Computed values

Q: What does PBE0 give for ordered Ga0.6Al0.4P0.6Sb0.4 (Imm2) (biaxial ε_∥ = -2%, (001) plane)?
A: The computed lowest direct bandgap is 1.712 eV.

Q: What does r2SCAN0 give for Sb2S3 (Pmn21)?
A: The computed lowest direct bandgap is 2.920 eV.
In the lab, Sb2S3 (Pnma) shows a smallest direct gap of 1.72 eV (single crystal, optical absorption).

Task: estimate the HSE result for BaAu2SiTe3Se (P1).
Answer: computed lowest direct bandgap 1.396 eV

Task: estimate the HSE result for Mg2Si (Fm-3m) (at 3 GPa).
Answer: computed lowest direct bandgap 2.789 eV
Measurements on Mg2Si (Fm-3m) at ambient pressure find a smallest direct gap of 2.17 eV (roughly, at 77 K, by reflectivity).

Task: estimate the HSE result for PbHg3ZnS5 (R3m).
Answer: computed lowest direct bandgap 0.947 eV and hole effective mass (harmonic mean over directions) 0.320 m0

Task: estimate the RS-DDH result for perovskite lanthanum scandate (biaxial ε_∥ = -0.8%, (001) plane).
Answer: computed lowest direct bandgap 6.291 eV
In the lab, unstrained LaScO3 (Pnma) shows a band gap of 6.0 eV (onset of optical conductivity).

Task: estimate the r²SCAN result for SnZnHg4Se4Te2 (Cm) (at 4 GPa).
Answer: computed lowest direct bandgap 1.070 eV

Q: What does B1WC give for AlBN2 (P-4m2) (at a pressure of 5 GPa)?
A: The computed lowest direct bandgap is 4.304 eV.

Task: estimate the r²SCAN result for AgSnGaF6 (P312).
Answer: computed lowest direct bandgap 3.217 eV

Task: estimate the PBEsol0 result for m-zirconium oxide (-3.6% [010] uniaxial strain).
Answer: computed lowest direct bandgap 6.292 eV
Experimentally, unstrained ZrO2 (monoclinic, P21/c) has a smallest direct gap of 5.3 eV (electron energy loss spectroscopy).

Q: What does HSEsol give for CsAgTe (P63/mmc)?
A: The computed lowest direct bandgap is 1.384 eV.

Task: estimate the HSE06+D3 result for NaTlO (R-3m).
Answer: computed lowest direct bandgap 2.379 eV

Task: estimate the DD-r2SCANH result for NaH2I (P21/m).
Answer: computed lowest direct bandgap 7.514 eV

Task: estimate the HSE result for ordered Zn0.5Mg0.5Se0.25Te0.75 (R3m).
Answer: computed lowest direct bandgap 2.409 eV, hole effective mass (harmonic mean over directions) 0.324 m0, G_H 18.68 GPa, Hill-averaged Young's modulus 49.14 GPa, elastic stiffness constant C11 74.97 GPa and elastic stiffness constant C12 31.34 GPa

Q: What does ωB97X give for MgLu2GeO6 (R-3)?
A: The computed lowest direct bandgap is 11.46 eV.

Task: estimate the GW (G0W0@HSE06) result for SnFCl (P4/nmm).
Answer: computed lowest direct bandgap 4.751 eV

Q: What does GGA-PBEsol give for KClF (I4/mmm)?
A: The computed lowest direct bandgap is 2.888 eV.

Q: What does r²SCAN give for ScIn2AlN4 (Cmmm) (-1% uniaxial strain along [001])?
A: The computed lowest direct bandgap is 1.631 eV.

Q: What does PBE0 give for Ca2LaTaO6 (R-3)?
A: The computed lowest direct bandgap is 6.258 eV.

Q: What does HSE give for ordered Mg0.5Zn0.5O (P3m1)?
A: The computed lowest direct bandgap is 3.347 eV.
As measured, Mg0.5Zn0.5O (alloy, P63mc) has a band gap of 4.5 eV (film).

Task: estimate the r2SCAN+D3(BJ)-ATM result for AgAlCl3Br (P1) (keeping the AgGaCl3Br lattice).
Answer: computed lowest direct bandgap 4.191 eV

Task: estimate the HSE result for AgScSe2 (I-42d).
Answer: computed lowest direct bandgap 2.984 eV and hole effective mass (harmonic mean over directions) 1.482 m0

Task: estimate the HSE03 result for sodium hydrogen selenide (R3m).
Answer: computed lowest direct bandgap 3.292 eV

Q: What does r2SCANh+SOC give for ordered In0.125Ga0.5Al0.375P (R3m)?
A: The computed lowest direct bandgap is 2.139 eV.